orthorhombic Cl3HgTl (Pnma)
functional: B3LYP
remark: it relaxed far from the starting structure
lattice constant a: 10.462 Å
lattice constant b: 4.635 Å
lattice constant c: 14.657 Å
expt.: a = 9.16, b = 4.355, c = 14.04 Å (powder X-ray diffraction, on the paper's own axes)

hexagonal YSi2 (yttrium disilicide) (P6/mmm)
functional: r2SCAN+D4
lattice constant a: 4.053 Å
lattice constant c: 3.982 Å
expt.: a = 3.85, c = 4.14 Å (diffraction)

monoclinic CsBi4Te6 (caesium bismuth telluride) (C2/m)
functional: revTPSS
lattice constant a: 51.942 Å
lattice constant b: 4.390 Å
lattice constant c: 14.641 Å
cell angle β: 101.35 degrees
expt.: a = 51.92, b = 4.402, c = 14.512 Å (single crystal, 293 K, single-crystal X-ray diffraction, on the paper's own axes)

delta-dierbium trisulfide
functional: optB86b-vdW
lattice constant a: 10.056 Å
lattice constant b: 3.950 Å
lattice constant c: 17.408 Å
cell angle β: 98.67 degrees

B1 lanthanum monoselenide
functional: DFT-r2SCAN
lattice constant a: 6.106 Å
expt.: a = 6.063 Å (X-ray diffraction)

dwornikite (NiSO4·H2O)
functional: MS2
lattice constant a: 6.784 Å
lattice constant b: 7.673 Å
lattice constant c: 7.391 Å
cell angle β: 116.71 degrees
expt.: a = 6.829, b = 7.605, c = 7.463 Å (monoclinic kieserite type (alpha), single crystal, 293 K, C2/c setting, single-crystal XRD, on the paper's own axes)

cubic FeCr2O4 (ferrous chromite) (Fd-3m)
functional: revPBE+D3
remark: D3 may have made this false
lattice constant a: 8.334 Å
expt.: a = 8.37 Å (H1_1 (spinel type), diffraction)

cubic dilithium sulfide
functional: DFT (LDA)
lattice constant a: 5.568 Å
expt.: a = 5.71 Å (fluorite, X-ray diffraction)

Ag8SiS6 (Pna21)
functional: BLYP
remark: it relaxed far from the starting structure
lattice constant a: 15.586 Å
lattice constant b: 7.868 Å
lattice constant c: 11.092 Å
expt.: a = 15.024, b = 7.428, c = 10.533 Å (diffraction, on the paper's own axes)

gillespite (BaFeO10Si4)
functional: HSEsol
lattice constant a: 7.492 Å
lattice constant c: 16.108 Å
expt.: a = 7.495, c = 16.05 Å (gillespite, X-ray diffraction)

olivine dimagnesium silicate
functional: vdW-DF3-opt2
lattice constant a: 10.217 Å
lattice constant b: 5.995 Å
lattice constant c: 4.776 Å
expt.: a = 10.203, b = 5.982, c = 4.752 Å (295 K, diffraction, on the paper's own axes)

scheelite-type BaMoO4 (I41/a)
functional: HSEsol
lattice constant a: 5.559 Å
lattice constant c: 12.590 Å
expt.: a = 5.608, c = 12.702 Å (tetragonal, solid-state reaction at 900 C for 15 h, powder XRD)

body-centered cubic metallic lithium
functional: rVV10
lattice constant a: 3.407 Å
expt.: a = 3.509 Å (298 K, isotopically 7Li)

A15 Cr3Ga
functional: OFR2
lattice constant a: 4.541 Å
expt.: a = 4.652 Å (diffraction)

rock-salt gadolinium(III) nitride
functional: optB88-vdW
lattice constant a: 4.978 Å
expt.: a = 4.98 Å

A15 triniobium germanide
functional: RPBE
lattice constant a: 5.193 Å
expt.: a = 5.177 Å (Cr3Si type, Nb-rich limit of homogeneity range)

Cu3CdTi4O12 (Im-3)
functional: PBE+D3
lattice constant a: 7.403 Å
expt.: a = 7.384 Å (ceramic)

alpha-dibismuth trimolybdenum dodecaoxide
functional: AM05
lattice constant a: 7.721 Å
lattice constant b: 11.474 Å
lattice constant c: 11.958 Å
cell angle β: 113.87 degrees

Co2TiSi (Fm-3m)
functional: PBE0
lattice constant a: 5.729 Å
expt.: a = 5.733 Å (L2_1 Heusler, 300 K)

Na3Si17 (Fd-3m)
functional: r2SCAN+D4
lattice constant a: 14.692 Å
expt.: a = 14.712 Å (clathrate-II, 300 K, synchrotron powder XRD)

L12 NbRh3
functional: BLYP
lattice constant a: 3.953 Å
expt.: a = 3.857 Å (diffraction)

B1 thorium(IV) carbide
functional: LAK
lattice constant a: 5.413 Å
expt.: a = 5.34 Å (fcc)

orthorhombic InBr (indium monobromide) (Cmcm)
functional: PBE0
lattice constant a: 4.591 Å
lattice constant b: 12.651 Å
lattice constant c: 4.666 Å
expt.: a = 4.46, b = 12.39, c = 4.73 Å (diffraction, on the paper's own axes)

PbFCl-type bismuthyl bromide
functional: optB86b-vdW
lattice constant a: 3.940 Å
lattice constant c: 8.178 Å
expt.: a = 3.925 Å (powder)

monoclinic Ba3O13V4 (C2/c)
functional: revPBE+D3
lattice constant a: 15.947 Å
lattice constant b: 8.907 Å
lattice constant c: 10.281 Å
cell angle β: 111.00 degrees
expt.: a = 16.107, b = 8.949, c = 10.171 Å (powder XRD, on the paper's own axes)

rhombohedral NaBO2 (sodium metaborate) (R-3c)
functional: SCAN
lattice constant a: 11.797 Å
lattice constant c: 6.296 Å
expt.: a = 11.925, c = 6.439 Å (X-ray diffraction)

monoclinic AsNb2Rb3Se11 (Cc)
functional: r2SCAN+D4
lattice constant a: 15.172 Å
lattice constant b: 13.352 Å
lattice constant c: 10.090 Å
cell angle β: 99.74 degrees

Heusler GaNbNi2 (Fm-3m)
functional: HSEsol
lattice constant a: 5.877 Å
expt.: a = 5.956 Å (experimental value quoted from Waki et al.)

inyoite (CaB3O3(OH)5·4H2O)
functional: DFT-r2SCAN
lattice constant a: 8.321 Å
lattice constant b: 12.025 Å
lattice constant c: 10.568 Å
cell angle β: 114.11 degrees

rutile germanium oxide (P4_2/mnm)
functional: rVV10
lattice constant a: 4.501 Å
lattice constant c: 2.937 Å
expt.: a = 4.395, c = 2.86 Å (X-ray diffraction)

monoclinic Na6OS8Si3 (P2_1/c)
functional: DFT-HSE06
lattice constant a: 6.845 Å
lattice constant b: 14.407 Å
lattice constant c: 17.605 Å
cell angle β: 111.52 degrees

tetragonal AlGeNa (P4/nmm)
functional: vdW-DF-cx
lattice constant a: 4.158 Å
lattice constant c: 7.393 Å
expt.: a = 4.164, c = 7.427 Å (diffraction)